SnSi5 (space group P3m1), +2.4% biaxial strain in the (0001) plane, other dimensions held by r2SCAN (remark: without LO-TO splitting) -> highest zone-center phonon 480 cm⁻¹
Ag6InSn (space group P4/mmm) by PBEsol -> lowest optical phonon at the zone centre (negative if imaginary) 59.38 cm⁻¹
rock-salt RbCl (space group Fm-3m), at 3 GPa by HSE06@PBE -> calculated band gap 6.67 eV; vs experiment: RbCl (Fm-3m) at ambient pressure: band gap = 8.3 eV
GaBNP (space group P-6m2, #187), (0001) in-plane biaxial strain of +1% by PBE+D3(BJ) -> volume 15.7 Å³ per atom
Pb2LaTaO6 (lead lanthanum tantalum oxide) (space group C2/m, #12) by PBEsol -> volume 15.3 Å³ per atom
W2MoSi4Ge2 (space group C2, #5), (001) in-plane biaxial strain of -2.4% by PBE -> energy relative to the unstrained cell 20.24 meV/atom, mean in-plane stress, positive in tension -9.903 GPa
Ni4SiPd3 (space group Pm, #6), moments aligned ferromagnetically by r2SCAN -> magnetic moment 0.28 μB per atom
YPtBi (space group F-43m), +1% uniaxial strain along [111] by PBE -> lowest optical phonon at the zone centre (negative if imaginary) 104.6 cm⁻¹
In2GaPAs2 (space group P3m1, #156) by PBE -> bulk modulus 55 GPa
wurtzite GaAs (space group P63mc, #186) by PET-OMAD-S (machine-learned potential) -> volume 22.7 Å³ per atom; vs experiment: GaAs (F-43m): volume = 22.59 Å³/atom (diffraction)
PtPdSi2 (space group Pmc21), -1% biaxial strain in the (001) plane by RPBE (remark: doubtful: the k-mesh, or the interpolation on it, may be too coarse) -> density of states within about 0.2 eV of the Fermi level 0.254 states/eV per atom
Mg6SeTe5 (space group Cm, #8) by PBEsol -> bulk modulus 38 GPa